{"compound": "Ni2In-type MnNiSi", "system": "P = 1.5 GPa", "method": "DFT (PBEsol)", "calculated energy band gap [eV]": 0.00}
{"compound": "C10H2F2O2S2", "space_group": "C2/c", "method": "r²SCAN+rVV10", "conduction-band effective mass [mₑ]": 4.40}
{"compound": "AuZn5", "space_group": "P4/mmm", "method": "DFT (r2SCAN)", "volume [Å³/atom]": 14.8}
{"compound": "W2CoAl3", "space_group": "R-3m", "system": "-1.5% biaxial strain in the (0001) plane", "method": "DFT (PBEsol)", "average DOS within approximately ±0.2 eV of the Fermi level [states/eV per atom]": 0.303, "total energy per atom referenced to zero strain [meV per atom]": 8.719, "average of the two in-plane principal stresses (tension taken as positive) [GPa]": -6.928}
{"compound": "LaCu2O4", "space_group": "I41/a", "method": "PBEsol+DMFT", "calculated energy band gap [eV]": 0.00}
{"compound": "Cs2AgBiCl6 double perovskite", "space_group": "Fm-3m", "method": "DFT (r2SCAN)", "directionally averaged hole effective mass (harmonic mean) [mₑ]": 0.437}
{"compound": "LiNbRuSi", "space_group": "F-43m", "method": "DFT (r2SCAN)", "volume [Å³/atom]": 13.7}
{"compound": "SrTiO3 (strontium titanium oxide)", "space_group": "Imma, No. 74", "method": "DFT (r2SCAN)", "volume [Å³/atom]": 12.0, "measured": "SrTiO3 (Pm-3m): volume = 11.91 Å³/atom (diffraction)"}
{"compound": "Li3Y3AgCuZn", "space_group": "P-6, No. 174", "method": "PET-OMat-S (machine-learned potential)", "bulk modulus B [GPa]": 42}
{"compound": "MnNi2 intermetallic", "space_group": "Cm, No. 8", "method": "optPBE-vdW", "calculated energy band gap [eV]": 0.00}
{"compound": "Pt2AgSn4", "space_group": "R-3m", "method": "DFT (r2SCAN)", "volume [Å³/atom]": 22.3}
{"compound": "hexagonal WC", "space_group": "P-6m2, No. 187", "system": "under biaxial strain of -1.5% in the (11-20) plane", "method": "DFT (LDA)", "calculated energy band gap [eV]": 0.00, "measured": "unstrained WC (P-6m2): band gap = 0 eV (a metal, no gap)"}
{"compound": "TaMoCo5Rh intermetallic", "space_group": "P4/mmm, No. 123", "method": "DFT (PBEsol)", "remark": "without LO-TO splitting", "highest Γ-point phonon frequency [1/cm]": 270}
{"compound": "FeGeO3", "space_group": "Cmcm, No. 63", "method": "vdW-DF-cx", "remark": "doubtful: it includes the strain energy of another functional's geometry", "formation enthalpy [eV/atom]": -1.41}
{"compound": "HfSnO4 (hafnium tin oxide)", "space_group": "Pnc2, No. 30", "method": "SevenNet-0 (machine-learned potential)", "volume [Å³/atom]": 12.4}
{"compound": "MgGeN2", "space_group": "R-3m, No. 166", "system": "under uniaxial strain of +0.5% in the [1-100] direction", "method": "hybrid DFT (HSE06)", "calculated E_g (direct) [eV]": 4.327, "total energy per atom referenced to zero strain [meV per atom]": 0.311, "uniaxial stress (tension positive) [GPa]": 2.119, "measured": "MgGeN2 (Pna21): band gap = 4.28 eV (film, optical transmittance)"}
{"compound": "Co4ZnGa3 intermetallic", "space_group": "P4/mmm, No. 123", "method": "PET-OMat-S (machine-learned potential)", "lowest optical-branch frequency at the BZ center (negative for an imaginary mode) [1/cm]": 96.37}
{"compound": "B2 PdAl", "system": "under biaxial strain of -0.8% in the (001) plane", "method": "DFT (r2SCAN)", "remark": "doubtful: the k-mesh, or the interpolation on it, may be too coarse", "total energy per atom referenced to zero strain [meV per atom]": 0.056, "average of the two in-plane principal stresses (tension taken as positive) [GPa]": -0.586}
{"compound": "Ta4Mo3 intermetallic", "space_group": "I4/mmm, No. 139", "system": "under uniaxial strain of -1% in the [100] direction", "method": "revTPSS", "average DOS within approximately ±0.2 eV of the Fermi level [states/eV per atom]": 0.806, "total energy per atom referenced to zero strain [meV per atom]": 1.194, "uniaxial stress (tension positive) [GPa]": -2.426}
{"compound": "Mn5Ga2Ge (manganese gallium germanide)", "space_group": "I-4m2, No. 119", "method": "PBEsol+DMFT", "remark": "not the ground state", "maximum long-time d-shell magnetic moment in the paramagnetic phase [μ_B]": 2.299, "largest instantaneous d-electron local moment [μ_B]": 2.833}
{"compound": "SrLa4Mg intermetallic", "space_group": "P4/mmm, No. 123", "method": "PBEsol+SOC", "average DOS within approximately ±0.2 eV of the Fermi level [states/eV per atom]": 1.225}
{"compound": "Mg2AlSi2 (magnesium aluminum silicide)", "space_group": "Immm, No. 71", "method": "hybrid DFT (HSE06)", "average DOS within approximately ±0.2 eV of the Fermi level [states/eV per atom]": 0.281}
{"compound": "LiHfCoGe (lithium hafnium cobalt germanide)", "space_group": "F-43m, No. 216", "method": "DFT (PBEsol)", "bulk modulus B [GPa]": 150}
{"compound": "TaAlGe (tantalum aluminum germanide)", "space_group": "Cmcm, No. 63", "method": "DFT (r2SCAN)", "volume [Å³/atom]": 16.2}